DFT results

Hf2 N1 O1 Zr6 (No. 123) (P4/mmm order with 67% unlike pairs) was studied in rMS-RPBEl, where its theoretical band gap equals 0.00 eV. Rb2NaCoH6 (P-3m1) was studied in BEEF-vdW, where its theoretical band gap equals 1.88 eV. Ir1 Ni5 Ta1 Ti1 (No. 25) (-1.5% biaxial strain in the (010) plane, other dimensions held) was studied in mBEEF, where its theoretical band gap equals 0.00 eV. Within HSE06, Cd1 Se1 Si1 (No. 156) (at 1 GPa) is found to have a theoretical band gap of 0.00 eV. Al4 As5 In2 Sb1 (No. 156) was studied in r2SCAN0, where its theoretical band gap equals 2.10 eV. Within r2SCAN0, C22H18B2 (No. 14) (at 8 GPa) is found to have a theoretical band gap of 3.04 eV. Within PBE0, AgScSiSe4 (I-4) is found to have a theoretical band gap of 3.16 eV. Al4 As3 Ga2 N3 (No. 156) was studied in vdW-DF-C09, where its theoretical band gap equals 0.00 eV. Within r2SCAN, Mg2 O6 Sn3 Zn1 (No. 8) is found to have a theoretical band gap of 2.15 eV. Within AM05, Ba2 O6 Sn1 Ti1 (No. 225) (-0.75% biaxial strain in the (001) plane) is found to have a theoretical band gap of 2.72 eV. Co1 Fe6 Ni6 Pd1 Pt2 (No. 8) was studied in SOGGA11, where its theoretical band gap equals 0.00 eV. BaMgAg2V2O8 (P-3) (-0.8% uniaxial strain along [0001]) was studied in SCAN, where its theoretical band gap equals 3.15 eV. Al4 Ti5 (No. 139) was studied in PBEsol, where its theoretical band gap equals 0.00 eV. Ca3 O1 Si1 (No. 74) (-1.5% biaxial strain in the (010) plane) was studied in HSE03, where its theoretical band gap equals 0.32 eV. In experiments on unstrained Ca3 O1 Si1 (Imma), the band gap is 0.87 eV (powder, diffuse reflectance). Cu2 Hg1 S2 Te2 Zr1 (No. 5) (-2.25% uniaxial strain along [001], other dimensions held) was studied in TASK, where its theoretical band gap equals 0.54 eV. Cr2Ru (Fd-3m) (at 4.5 GPa) was studied in MN12-SX, where its theoretical band gap equals 0.00 eV.